{"formula": "Rh6PdPt", "sg": "P4/mmm", "xc": "r2SCAN", "volume [Å3/atom]": 14.1}
{"formula": "scottyite (BaCu₂O₇Si₂)", "xc": "r²SCAN+U", "volume [Å3/atom]": 13.0, "observed": "volume = 12.93 Å³/atom (diffraction)"}
{"formula": "Mn₂Ti Laves phase", "xc": "r2SCAN", "volume [Å3/atom]": 14.2, "observed": "volume = 13.38 Å³/atom (diffraction)"}
{"formula": "La₃NiZn", "sg": "C2/m", "xc": "r2SCAN", "volume [Å3/atom]": 26.0}
{"formula": "Tl2ZnV3F12", "sg": "C2/m", "xc": "r²SCAN+U", "volume [Å3/atom]": 15.8}
{"formula": "ClF₅O₂Rh", "sg": "P2₁/c", "xc": "r²SCAN+rVV10", "volume [Å3/atom]": 13.0}
{"formula": "Cl₆Cs₂P", "sg": "Fm3̄m", "xc": "r²SCAN+rVV10", "volume [Å3/atom]": 28.5}
{"formula": "MgSrZn₂", "sg": "Pnma", "xc": "r2SCAN", "volume [Å3/atom]": 24.8}
{"formula": "CMoSi₂WY₂", "sg": "Cm", "xc": "r2SCAN", "volume [Å3/atom]": 17.6}
{"formula": "InK₃O₆Tl₂", "sg": "C2/m", "xc": "r2SCAN", "volume [Å3/atom]": 15.3}
{"formula": "Ge₃Ni₂Zr", "sg": "I4/mmm", "xc": "r2SCAN", "volume [Å3/atom]": 15.3}
{"formula": "Li4Pa3PuSe8", "sg": "R-3m", "xc": "r2SCAN", "volume [Å3/atom]": 23.6}
{"formula": "CaO₈PaV₂", "sg": "I4̄m2", "xc": "r2SCAN", "volume [Å3/atom]": 13.5}
{"formula": "BiS₅Sn₄", "sg": "I4", "xc": "r²SCAN+rVV10", "volume [Å3/atom]": 24.9}
{"formula": "Al₂LaPd₃", "sg": "Cmcm", "xc": "r2SCAN", "volume [Å3/atom]": 18.9}
{"formula": "V5WRu6", "sg": "P2/m", "xc": "r2SCAN", "volume [Å3/atom]": 13.7}